Simulation summary

formula & space group & case & functional & remark & result & observed \\
\hline
NiTe & R3m, #160 & - & PBEsol & - & D_calc 8.417 g/cm^3; avg. NN distance rNN 2.498 Å; lattice constant a 10.31 Å; length of lattice vector c 3.591 Å; average Te-site bond length (5 nearest neighbors) 2.548 Å & NiTe (NiAs type, P63/mmc): density = 8.5 g/cm³ (X-ray density, X-ray powder diffraction) \\
Hf2ZrGeSi2N8 & C2, #5 & +2% [010] uniaxial strain & PET-OMAD-S (machine-learned potential) & - & volume 12 Å^3/atom & - \\
ScAlO3 & R32, #155 & - & r²SCAN & - & K0 219 GPa & ScAlO3 (orthorhombic perovskite, Pnma): bulk modulus = 218 GPa (298 K) \\
CsCl-type FeAl & - & ε_biax = +2% in the (001) plane, all other strains zero & MEAM (force field) & - & energy relative to the unstrained structure 7.624 meV/atom; half-trace of the in-plane stress tensor (compression negative) 4.655 GPa & - \\
Fe2Co3Ni3 & P4mm & - & RPBE & - & magnetic moment per atom 1.5 μB per atom & - \\
β-Si3N4 & - & starting from the P63 structure & PBE0@PBE & - & calculated minimum direct energy gap 6.745 eV & Si3N4 (cubic spinel, Fd-3m): band gap = 4.8 eV (powder, soft X-ray absorption and emission spectroscopy) \\
GaP & - & +2.4% isotropic strain within the (001) plane & GFN1-xTB (tight binding) & - & energy relative to the unstrained structure 8.176 meV/atom; half-trace of the in-plane stress tensor (compression negative) 2.381 GPa & - \\
WPN3 & Amm2, #38 & +2% isotropic strain within the (010) plane & WC & - & mean density of states in a window of roughly ±0.2 eV centred on EF 0.125 states/eV per atom & - \\
PbSnCl4 & P4/nmm, #129 & - & r²SCAN+rVV10 & - & D_calc 4.999 g/cm^3; avg. NN distance rNN 2.763 Å; lattice constant a 5.324 Å; length of lattice vector c 10.96 Å; average first-shell bond length around the Cl site 3.203 Å & - \\
Hg2Mg3S4Se & R3m & +1% biaxial strain in the (0001) plane & PW91 & - & volume 26 Å^3/atom & - \\
PbSrTi2O6 & Pmm2, #25 & fixed BaSrTi2O6 cell & PBEsol0 & - & calculated band-gap energy 4.1 eV & Pb0.5Sr0.5TiO3 (alloy): optical gap = 3.55 eV (film) \\
Ga2AlAs2Sb & Cm, #8 & sheared by +1.5% between the [001] and [010] axes & LDA & - & energy relative to the unstrained structure 0.625 meV/atom; shear stress 0.552 GPa & - \\
MnSnSe3 & R3 & +2% uniaxial strain along [0001] & HSE06 & - & calculated band-gap energy 0.0 eV & - \\
eskolaite (Cr2O3) & - & at 10 GPa & PBE & - & lattice constant a 4.859 Å; length of lattice vector c 13.68 Å; D_calc 5.413 g/cm^3; avg. NN distance rNN 1.936 Å & Cr2O3 (R-3c) at ambient pressure: density = 5.21 g/cm³ (specific gravity); Cr2O3 (corundum, R-3c) at ambient pressure: a = 4.96, c = 13.59 Å \\
Tl2CsScF6 & I4/m, #87 & at 2 GPa & PBEsol & - & volume 19 Å^3/atom & - \\
Na4SnS4 & P-421c, #114 & +2% [110] uniaxial strain & PBE & - & calculated minimum direct energy gap 2.084 eV & - \\
La2S2Te & I4/mmm, #139 & at 6 GPa & PBEsol & - & lattice constant a 4.378 Å; length of lattice vector c 13.44 Å; D_calc 6.052 g/cm^3; avg. NN distance rNN 2.872 Å; shortest S–X distance (X in the first shell) 2.696 Å; maximum first-shell S–neighbour separation r_max 2.696 Å & - \\
PdPtGeSi & Pm, #6 & +0.5% isotropic strain within the (001) plane & PBE & - & volume 16 Å^3/atom & - \\
TiTa6 & R-3, #148 & - & EAM (force field) & without LO-TO splitting & highest optical phonon frequency at Γ 225 1/cm & - \\
cristobalite-type BPO4 & - & - & r²SCAN+D4 & - & calculated minimum direct energy gap 8.574 eV & - \\
Ga2PSb & P-4m2 & on the lattice of In2PSb & PBEsol & doubtful & Hill-averaged shear modulus GH 26.20 GPa; modulus of elasticity (Hill average) 49.90 GPa; elastic stiffness constant C11 53.29 GPa; elastic stiffness constant C12 -2.79 GPa; elastic stiffness constant C13 -2.04 GPa; elastic stiffness constant C33 44.33 GPa & - \\
SrCaSi & Pnma & +2% biaxial strain in the (001) plane & TPSS & - & calculated band-gap energy 0.5 eV & - \\
IrPdNi2Si4 & Pm & +2% biaxial strain in the (010) plane & PBEsol & - & lattice constant a 5.363 Å; lattice constant b 3.297 Å; length of lattice vector c 6.015 Å; D_calc 8.251 g/cm^3; avg. NN distance rNN 2.339 Å; shortest Ni–X distance (X in the first shell) 2.277 Å & - \\
LiAlTe2 & R3m, #160 & - & PBE+D3(BJ) & - & directionally averaged hole effective mass (harmonic mean) 0.417 m_0; Hill-averaged shear modulus GH 15.54 GPa; modulus of elasticity (Hill average) 40.31 GPa; elastic stiffness constant C11 64.11 GPa; elastic stiffness constant C12 27.34 GPa & - \\
TiHfCN & P4/mmm, #123 & - & PBEsol & - & formation enthalpy -1.4 eV atom⁻¹ & - \\
Y2Cl3 & C2/m, #12 & +2.4% isotropic strain within the (001) plane & PBE & - & lattice constant b 3.938 Å; D_calc 3.362 g/cm^3; avg. NN distance rNN 2.741 Å; shortest Cl–X distance (X in the first shell) 2.712 Å; maximum first-shell Cl–neighbour separation r_max 2.834 Å; strain perpendicular to the (001) plane -1.042 % & Y2Cl3 (C2/m): a = 15.144, b = 3.825, c = 10.077 Å (powder, Guinier X-ray diffraction, on the paper's own axes) \\
In2PSb & P-4m2 & - & SevenNet-0 (machine-learned potential) & - & Hill-averaged shear modulus GH 12.74 GPa; modulus of elasticity (Hill average) 34.67 GPa; elastic stiffness constant C11 58.81 GPa; elastic stiffness constant C12 29.51 GPa; elastic stiffness constant C13 34.37 GPa; elastic stiffness constant C33 58.92 GPa & - \\
GeSe & - & ultrathin sheet, ε_biax = +1.5% in plane & PW91 & - & directionally averaged hole effective mass (harmonic mean) 0.291 m_0 & - \\
CdHgS2 & Pmn21, #31 & - & HSE06 & - & calculated minimum direct energy gap 0.811 eV & - \\
Pb4SSe3 & Pmm2 & - & LDA & doubtful: the gap is so narrow that the bands may be inverted & directionally averaged hole effective mass (harmonic mean) 0.111 m_0 & - \\
CoAgCu & Imm2 & at 6 GPa & PBEsol & - & volume 12 Å^3/atom & - \\
W2TaMoP4 & P-6m2 & - & r²SCAN+rVV10 & - & calculated band-gap energy 0.0 eV & - \\